Formula & Space group & Case & expt. & Theory & Remark & Result \\
\hline
Ta2Mn3Al & P4/mmm & biaxial ε∥ = -2.4%, (110) plane & - & optB86b-vdW & - & magnetic moment 0.26 μB/atom \\
CeAsSb & P4/nmm & - & - & HSE12s+SOC & - & volume 24.5 Å³/atom \\
Mo2In2C & P6_3/mmc & biaxial ε∥ = +2%, (0001) plane & - & PBEsol & - & density of states within about 0.2 eV of the Fermi level 0.571 states/eV per atom; energy relative to the unstrained cell 10.99 meV/atom; mean in-plane stress, positive in tension 5.239 GPa \\
Ac2OH4 & R-3m & - & - & HSE06 & - & bulk modulus 82 GPa \\
FePt2Ag & P4/mmm & - & - & r²SCAN+rVV10 & - & formation energy -0.22 eV/atom \\
BiI & F-43m & - & - & r2SCAN & - & density of states within about 0.2 eV of the Fermi level 1.246 states/eV per atom; mean Fermi velocity 3.661 10⁵ m/s \\
Ni7GeSi6 & P4/mmm & - & - & PBEsol & - & formation energy -0.36 eV/atom \\
La6InGe2 & P-62m & - & - & PET-OMat-S (machine-learned potential) & - & elastic constant C44 20.98 GPa; Poisson's ratio (Hill average) 0.335; longitudinal speed of sound in a polycrystal 3.146 km/s; transverse speed of sound in a polycrystal 1.566 km/s; elastic Debye temperature 166.8 K \\
GeBi2Te4 & R-3m & biaxial ε∥ = -1%, (10-10) plane & unstrained GeBi2Te4 (R-3m): volume = 29.61 Å³/atom (diffraction) & r²SCAN+rVV10 & - & volume 32.1 Å³/atom \\
Sc2HfNiCu2Al3 & Amm2 & +1.2% biaxial strain in the (001) plane & - & PET-OMat-S (machine-learned potential) & - & volume 16.5 Å³/atom \\
Ca2LaAgSe4 & Cmmm & - & - & PBEsol & doubtful & hole mass (harmonic mean over directions) 0.517 m_e \\
Ba2Cu6In & P-3m1 & - & - & PET-OMat-S (machine-learned potential) & - & bulk modulus 48 GPa \\
Pt2In & I4/mmm & at 15 GPa & - & SCAN+rVV10 & - & volume 15.2 Å³/atom \\
Y3Sc3B2N8 & R3m & - & - & PBEsol & - & density of states within about 0.4 eV of the Fermi level 0.041 states/eV per atom \\
C4Br4S3 & P-1 & - & - & rVV10 & - & lowest optical phonon at the zone centre (negative if imaginary) 26.20 cm⁻¹ \\
CoRu2 & Cmcm & lattice fixed to that of CoNi2 & - & MACE-MPA-0 (machine-learned potential) & - & shear modulus (Hill average) 279.1 GPa; Young's modulus (Hill average) 735.0 GPa; Poisson's ratio (Hill average) 0.317; longitudinal speed of sound in a polycrystal 8.885 km/s; transverse speed of sound in a polycrystal 4.602 km/s; elastic Debye temperature 690.3 K \\
Hf4O4TeS3 & I4mm & - & - & r²SCAN+D3(BJ) & - & density 8.415 g/cm³; mean distance to the nearest neighbour 2.351 Å; lattice constant a 4.883 Å; lattice constant c 16.58 Å; mean distance from the Hf site to its 4 nearest neighbours 2.130 Å \\
Sc2TaNbO8 & Pnc2 & pressurized to 8 GPa & - & PBEsol & doubtful & hole mass (harmonic mean over directions) 0.871 m_e \\
VNi2Al & P4/mmm & - & - & r²SCAN+rVV10 & - & volume 11.6 Å³/atom \\
Na2AuGaF6 & C2/m & biaxial ε∥ = -0.5%, (100) plane & - & HSE06 & - & calculated smallest direct gap 4.723 eV; energy relative to the unstrained cell 0.270 meV/atom; mean in-plane stress, positive in tension -0.263 GPa \\
Ta2O5 & C2/m & - & - & r2SCAN & doubtful: it relaxed to a cell whose proportions differ from the given one's by over 8% & hole mass (harmonic mean over directions) 1.270 m_e \\
ScCo2C & P6222 & +2.4% uniaxial strain along [1-100], other dimensions held & - & r2SCAN & - & density of states within about 0.4 eV of the Fermi level 0.845 states/eV per atom; energy relative to the unstrained cell 6.255 meV/atom; uniaxial stress, positive in tension 7.213 GPa \\
Al4SiC4 & P63mc & +1% uniaxial strain along [0001] & unstrained Al4SiC4 (P63mc): volume = 11.20 Å³/atom (298 K, diffraction) & r2SCAN & - & volume 11.3 Å³/atom \\
NbCrPt6 & P-6m2 & - & - & HSE06 & - & volume 15.3 Å³/atom \\
Li3In2 & R-3m & +1% biaxial strain in the (0001) plane, other dimensions held & - & PET-OMat-S (machine-learned potential) & - & energy relative to the unstrained cell 1.079 meV/atom; mean in-plane stress, positive in tension 0.874 GPa \\
Ga2Al2SbAs3 & P3m1 & - & - & r2SCAN & - & density 4.590 g/cm³; mean distance to the nearest neighbour 2.485 Å; lattice constant a 4.086 Å; lattice constant c 13.51 Å; mean distance from the Sb site to its 4 nearest neighbours 2.603 Å \\
Si3O4 & Pbam & - & - & HSE06 & doubtful: it includes the strain energy of another functional's geometry & formation energy -1.94 eV/atom \\
Y3CoC4 & C2/m & - & - & HSEsol & - & calculated band gap 0.00 eV \\
Sc3Co2Ga & P4/mmm & no spin & - & r2SCAN & - & calculated band gap 0.00 eV \\
NiCu6 & C2/m & - & - & LDA & - & density of states within about 0.2 eV of the Fermi level 0.426 states/eV per atom \\
Sc3CrN & Pm-3m & - & - & HSE06 & not the ground state & bulk modulus 106 GPa \\
Pb3Sn2SSe4 & R3m & biaxial ε∥ = -1.5%, (0001) plane & - & PBEsol & - & volume 26.6 Å³/atom \\